DFT (r2SCAN) predicts that Li2O2 (space group C2/m) has a V/N of 8.8 Å³/atom. As measured, Li2O2 (P63/mmc) has a volume of 8.37 Å³/atom (diffraction).

r2SCAN+U gives SrV2O10P2 (space group Fdd2) a V/N of 11.5 Å³/atom. Experiment gives it a volume of 11.50 Å³/atom (293 K, diffraction).